crystal & symmetry & case & functional & remark & result & measured \\
\hline
tetragonal InAl$_2$P$_2$As & I-4m2 & - & GGA-PBEsol & - & computed band gap 1.41 eV & - \\
Na2SeO & P31m & - & SevenNet-0 (machine-learned potential) & - & average volume per atom 20.3 Å^3/atom & - \\
TiSiO4 & Cmmm & - & PW91 & without LO-TO splitting & highest Γ-point phonon frequency 829 cm⁻¹ & - \\
tetragonal Ga$_2$AlAs$_3$ (gallium aluminum arsenide) & I-4m2 & - & GFN1-xTB (tight binding) & - & C$_{44}$ 36.44 GPa; Poisson's ratio ν$_H$ in the Hill approximation 0.294; Vickers hardness (empirical model) 4.257 GPa; polycrystalline longitudinal elastic wave velocity v$_l$ 4.553 km s⁻¹; S-wave velocity of the polycrystalline material 2.459 km s⁻¹; Debye temperature (elastic) 286.4 K & - \\
rhombohedral BiFeO$_3$ & - & - & GGA-PBEsol & - & unit-cell parameter a 5.544 angstrom; c 13.66 angstrom; mass density 8.575 g/cm³; mean nearest-neighbor separation 2.012 angstrom; d$_{min}$(Fe–first shell) 1.936 angstrom; maximum first-shell Fe–neighbour separation r$_{max}$ 2.108 angstrom & a = 5.578, c = 13.865 Å (powder XRD), density 8.33 g/cm³ (rhombohedral R3c, powder, X-ray density, XRD Rietveld) \\
orthorhombic GaAl$_2$N$_3$ (gallium aluminum nitride) & C222 & +3% biaxial strain parallel to (100), zero out-of-plane strain & GGA-PBEsol & - & harmonic mean of the directional hole effective masses 0.550 m_e; strain energy 24.44 meV/atom; mean biaxial stress (tension positive) 11.58 GPa & - \\
monoclinic Sn$_2$Ge$_2$SeS$_2$Te & Pm & Pm-ordered, unlike-pair fraction 22% & MACE-MPA-0 (machine-learned potential) & - & energy difference ΔE with respect to the Pm arrangement having 67% dissimilar-atom pairs -4.189 meV/atom & - \\
rhombohedral Hf$_2$W$_3$N$_5$ (hafnium tungsten nitride) & R-3m & - & optB88-vdW & doubtful: it includes the strain energy of another functional's geometry & heat of formation -0.72 eV per atom & - \\
VZrSe$_4$ (vanadium zirconium selenide) & - & two-dimensional structure, +1.2% in-plane biaxial strain & HSE & - & net magnetic moment μ 0.21 μB per atom & - \\
hexagonal Li$_2$AsCl & P-6m2 & at 8 GPa & GGA-PBEsol & - & unit-cell parameter a 3.553 angstrom; c 11.07 angstrom; mass density 3.409 g/cm³; mean nearest-neighbor separation 2.400 angstrom; d$_{min}$(As–first shell) 2.285 angstrom; maximum first-shell As–neighbour separation r$_{max}$ 2.581 angstrom & - \\
orthorhombic Ag$_2$O$_3$ (silver oxide) & Fdd2 & [001] axis strained uniaxially by +1.6% & PET-OMat-S+D3(BJ) (machine-learned potential) & - & average volume per atom 12.6 Å^3/atom & unstrained Ag2O3 (Fdd2): volume 12.36 Å³/atom (diffraction) \\
rhombohedral Rh-Co-Pt compound RhCo$_3$Pt & R3m & +1.6% biaxial strain parallel to (0001), zero out-of-plane strain & DFT-LDA & - & DOS near E$_F$ (about ±0.2 eV) 1.383 states/eV per atom; spin polarisation in the vicinity of the Fermi level -28.27 %; largest single-site spin moment (m$_{max}$) 1.712 μ_B & - \\
Cu2CdGeTe4 & I-4 & - & PET-OMAD-S (machine-learned potential) & - & heat of formation -0.11 eV per atom & - \\
tetragonal BaMnSb$_2$ (barium manganese antimonide) & I4/mmm & - & r²SCAN & - & unit-cell parameter a 4.477 angstrom; c 24.75 angstrom; mass density 5.835 g/cm³; mean nearest-neighbor separation 3.070 angstrom; d$_{min}$(Mn–first shell) 2.769 angstrom; maximum first-shell Mn–neighbour separation r$_{max}$ 2.769 angstrom & a = 4.53, c = 24.34 Å (diffraction) \\
tetragonal HfZrSi$_2$O$_8$ & I-4m2 & +1% biaxial strain parallel to (110) & GGA-PBE & - & CBM effective mass 1.83 m_e & - \\
monoclinic ordered Hg$_{0.5}$Zn$_{0.5}$S & P2 & ε = +2.4% along [001], all other strain components zero & GGA-PBEsol & doubtful: the gap is so narrow that the bands may be inverted & CBM effective mass 0.13 m_e & - \\